With hybrid DFT (HSE06), we obtain for SrCaSe4 (space group C2/m) a N(E) within ~0.4 eV of EF of 0.277 states/eV per atom. With rSCAN, we obtain for orthorhombic In4PAs3 (space group Amm2, no. 38) a formation enthalpy of -0.4 eV per atom. Calculations on monoclinic Sr2Ti2SnO8 (space group C2/m, no. 12) (in the Ca2Ti2SnO8 lattice) with LC-ωPBE yield a computed energy gap of 10.3 eV. Calculations on defect chalcopyrite MnGa2Se4 (uniaxially strained by +1% along [001], zero transverse strain) with hybrid DFT (HSE06) yield a computed energy gap of 2.5 eV. In experiments on unstrained MnGa2Se4 (defective chalcopyrite, I-4), the band gap is 2.67 eV (single crystal, 0 K, temperature-dependent optical absorption). Calculations on tetragonal Pb2MgSeTe2 (space group I4/mmm, no. 139) with hybrid DFT (HSE06) yield a CBM effective mass of 0.20 m0. Calculations on OsS2Br12 (space group C2/m) with HSE12s yield a magnetic moment of 0.1 μB per atom. Calculations on Cd4ZnSe5 (space group I-4) with hybrid DFT (HSE06) yield an atomic volume of 28 Å^3/atom. With SOGGA, we obtain for rhombohedral Pb2Hf7O16 (space group R-3, no. 148) (remark: doubtful: it includes the strain energy of another functional's geometry) a formation enthalpy of -3.2 eV per atom. With CAM-B3LYP, we obtain for monoclinic CaTiP2O8 (space group C2/m, no. 12) a strong optical absorption onset E_onset at 10 μm⁻¹ of 7.782 eV, a R(589 nm) of 6.013 %, a refractive index n (λ = 589 nm) of 1.650, a k at 589 nm of 0.000, a refractive index n (λ = 193 nm) of 1.839 and a k at 193 nm of 0.000. With DFT-PBEsol, we obtain for IrSn2 (space group Fm-3m) a N(E) within ~0.2 eV of EF of 0.433 states/eV per atom and a mean Fermi speed of 7.653 10⁵ m/s. With hybrid DFT (HSE06), we obtain for orthorhombic Zr3TiNb2Ge4 (space group Amm2, no. 38) a formation enthalpy of -0.8 eV per atom. Calculations on SnPt4SSe9 (space group P3m1) with rev-vdW-DF2 yield a formation enthalpy of -0.4 eV per atom. Calculations on monoclinic WSe3O12 (space group C2, no. 5) (-2% uniaxial strain parallel to [001]) with DFT (r2SCAN) yield a strain energy per atom of 3.358 meV/atom and an axial stress under uniaxial loading (tensile positive) of -5.194 GPa. With PBEsol+DMFT, we obtain for Mn3Ga5 (space group Pmmm) a largest long-lived d-shell local moment in the paramagnetic state of 3.005 Bohr magnetons and a largest equal-time local magnetic moment of any d shell of 3.287 Bohr magnetons. Calculations on orthorhombic FeSnPb (space group Ima2, no. 46) (without spin polarization) with DFT-PBEsol yield a N(E) within ~0.4 eV of EF of 1.264 states/eV per atom and a ΔE relative to the FM-initialized calculation of 257.5 meV per Fe atom. Calculations on tetragonal W6PtCu (space group P4/mmm, no. 123) with MACE-MPA-0 (machine-learned potential) yield a C44 of 91.24 GPa, a Poisson's ratio (Hill) of 0.391, a vL (polycrystal) of 4.429 km s⁻¹, a transverse wave speed cT in a polycrystalline solid of 1.878 km s⁻¹ and a Debye temperature from elastic constants of 254.7 K. With DFT (r2SCAN), we obtain for tetragonal La2Rh4CoBi3 (space group P-4m2, no. 115) (remark: doubtful) a spin polarization near EF of -1.23 %. With r²SCAN+D3(BJ), we obtain for monoclinic C3H6S (space group P21/c, no. 14) (under 1.5 GPa pressure) (remark: doubtful) a CBM effective mass of 2.62 m0. Calculations on hexagonal AgHgAl2O4 (space group P-6m2, no. 187) with MACE-MPA-0 (machine-learned potential) (remark: without LO-TO splitting) yield a top zone-centre optical mode of 639 cm-1. Calculations on trigonal Fe2Ga2O5 (space group P-3m1, no. 164) (FM state) with vdW-DF-cx yield a N(E) within ~0.4 eV of EF of 0.407 states/eV per atom, a spin polarization near EF of -88.64 % and a largest on-site spin moment of 3.657 Bohr magnetons. With SevenNet-0 (machine-learned potential), we obtain for rhombohedral Ti2NiAl2 (space group R3m, no. 160) a formation enthalpy of -0.3 eV per atom. With DFT-PBEsol, we obtain for monoclinic Sr4Mg4SnPb3 (space group Pm, no. 6) a formation enthalpy of -0.5 eV per atom. With DFT (r2SCAN), we obtain for orthorhombic AuC2N3 (space group Cmcm, no. 63) a computed energy gap of 2.5 eV. With DFT-PBEsol, we obtain for rhombohedral Mg2LaTaO6 (space group R3, no. 146) a formation enthalpy of -3.1 eV per atom. Calculations on orthorhombic Ta2Ir5Mn (space group Amm2, no. 38) with DFT (r2SCAN) (remark: doubtful: it includes the strain energy of another functional's geometry) yield a formation enthalpy of -0.6 eV per atom. With HISS+SOC, we obtain for orthorhombic Ca2Pt2Li (space group Immm, no. 71) a N(E) within ~0.2 eV of EF of 0.272 states/eV per atom. With OFR2, we obtain for rhombohedral Hf7Rh6 (space group R-3m, no. 166) a N(E) within ~0.4 eV of EF of 0.812 states/eV per atom. With r²SCAN+rVV10, we obtain for C5FeS5 (space group C2/c) (at 2 GPa) a lowest q = 0 optical phonon frequency ν_opt (minus sign if imaginary) of 30.70 cm-1. Calculations on rhombohedral SrPdSb2O6 (space group R3, no. 146) with WC yield an orientationally averaged effective hole mass (harmonic average) of 4.817 m0. With SCAN, we obtain for Mo2Ir3 (space group P3m1) (at 12 GPa) a N(E) within ~0.2 eV of EF of 0.706 states/eV per atom. With rev-vdW-DF2, we obtain for Hf2SnS4Se2 (space group P3m1) (+1.5% biaxial strain in the (0001) plane) a median energy of optical transitions of 4.006 eV, a strain energy per atom of 4.610 meV/atom and an average of the two in-plane principal stresses (tension taken as positive) of 2.138 GPa. With PET-OMAD-S (machine-learned potential), we obtain for monoclinic Sc8Si2N2Se3S (space group C2/m, no. 12) (remark: without LO-TO splitting) a top zone-centre optical mode of 442 cm-1.